Computed values

Q: What does PW91 give for Cs₂CuAsCl₆ in Fm3̄m (in the Cs₂CuAsBr₆ lattice)?
A: The calculated E_gap is 0.67 eV.

Task: estimate the HSE06+SOC result for rock-salt YbS in Fm-3m.
Answer: calculated E_gap 0.33 eV
As measured, it has a band gap of 1.0 eV (approximate value).

Task: estimate the WC result for SnReTe₄ in P2/m.
Answer: calculated E_gap 0.00 eV

Q: What does WC give for ordered Mg₀.₂₅Zn₀.₇₅O in P3m1?
A: The calculated E_gap is 1.08 eV.
In experiments on Mg0.25Zn0.75O (alloy, P63mc), the band gap is 3.83 eV (film, optical absorption).

Task: estimate the DFT-PBE result for GaAlSb2 in P-4m2.
Answer: calculated E_gap 0.47 eV

Q: What does DFT-PBE give for GeSi₄C₄Sn in Imm2 ((001)-plane biaxial strain: -3%)?
A: The calculated E_gap is 0.00 eV.

Q: What does HSE06@PBE give for ordered GaTe₀.₅Se₀.₅ in R3m?
A: The calculated E_gap is 0.73 eV.
Experimentally, GaTe0.5Se0.5 (alloy, monoclinic, C2/m) has a band gap of 1.8 eV (nanostructure, photoluminescence).

Q: What does B3LYP give for SnSi₂Ge₃ in Cc?
A: The calculated E_gap is 1.37 eV.

Task: estimate the HSE06@PBE result for ilmenite-type lithium metaarsenate.
Answer: calculated E_gap 5.48 eV

Q: What does RPBE give for LuGaO₃ in P6₃/mmc?
A: The calculated E_gap is 2.49 eV.

Q: What does HSE06@PBE give for Mg3P2 in Pn-3m (-0.75% biaxial strain in the (111) plane)?
A: The calculated E_gap is 1.76 eV.
Measurements on unstrained Mg3P2 (Ia-3) find a band gap of 1.6 eV (approximate value).

Task: estimate the HSE06@PBE result for WMo₃Se₅Te₃ in P3m1 (under 4 GPa).
Answer: calculated E_gap 0.72 eV